Computed values

compound & symmetry & case & method & remark & result & measured \\
\hline
InGaAl5P7 & R3m & +1% biaxial strain parallel to (0001) & r2SCAN+rVV10 & - & CBM effective mass 0.34 m₀ & - \\
Ti$_3$Ag$_2$Al & P4/mmm & - & hybrid DFT (HSE06) & - & computed band gap E$_g$ 0.00 eV & - \\
Ir$_7$Sn & Fm$\bar{3}$m & - & PET-MAD-S 1.6 (machine-learned potential) & - & polycrystalline longitudinal sound velocity 4.882 km s⁻¹; shear sound speed (polycrystalline) 2.771 km s⁻¹; Debye temperature (elastic) 374.2 K & - \\
ordered K$_2$LiAl$_{0.5}$Ga$_{0.5}$P$_2$ & I222 & (001) plane strained biaxially by +1.5%, remaining dimensions unchanged & DFT (r2SCAN) & - & CBM effective mass 0.65 m₀ & - \\
NiAl2B2 & P4/mbm & - & optB86b-vdW & - & heat of formation -0.18 eV atom⁻¹ & - \\
Ag$_3$AuSb$_4$Te$_4$ & P1 & atomic ordering with P1 symmetry & hybrid DFT (HSE06) & doubtful: it includes the strain energy of another functional's geometry & ΔE relative to the Cm configuration -0.473 meV per atom & - \\
rock-salt ZnTe & Fm-3m & - & SCAN & - & average volume per atom 22.9 A^3/atom & ZnTe (F-43m): volume 28.08 Å³/atom (diffraction) \\
TlCoCrO6 & P312 & - & SOGGA & - & computed band gap E$_g$ 0.00 eV & - \\